{"formula": "Zn4SSe3", "sg": "Cm", "xc": "PBE0@PBE", "computed minimum vertical band gap [eV]": 3.003}
{"formula": "thiogallate-type cadmium aluminum selenide", "xc": "DFT (PBEsol)", "computed minimum vertical band gap [eV]": 2.026, "observed": "band gap 3.08 eV (13 K, optical energy gap)"}
{"formula": "ScAlO3", "sg": "R-3c", "xc": "GW (G₀W₀@PBEsol)", "computed minimum vertical band gap [eV]": 6.423}
{"formula": "W2S3Te", "sg": "P-3m1", "xc": "rev-vdW-DF2", "computed minimum vertical band gap [eV]": 1.551}
{"formula": "Hf2SnO6", "sg": "P-3m1", "xc": "HSE06@PBE", "computed minimum vertical band gap [eV]": 4.823}
{"formula": "CaFCl", "sg": "P4/nmm", "case": "+1.5% (001) biaxial strain", "xc": "DFT-LDA", "computed minimum vertical band gap [eV]": 5.359}
{"formula": "MgSiO3", "sg": "C2/m", "xc": "HSE06@PBE", "computed minimum vertical band gap [eV]": 6.810, "observed": "MgSiO3 (enstatite, Pbca): band gap 8.8 eV (300 K, normal-incidence specular reflectance)"}
{"formula": "Li2MgZrO4", "sg": "I-4m2", "case": "uniaxial strain ε = +1.6% along [001]", "xc": "DFT (PBEsol)", "computed minimum vertical band gap [eV]": 3.305}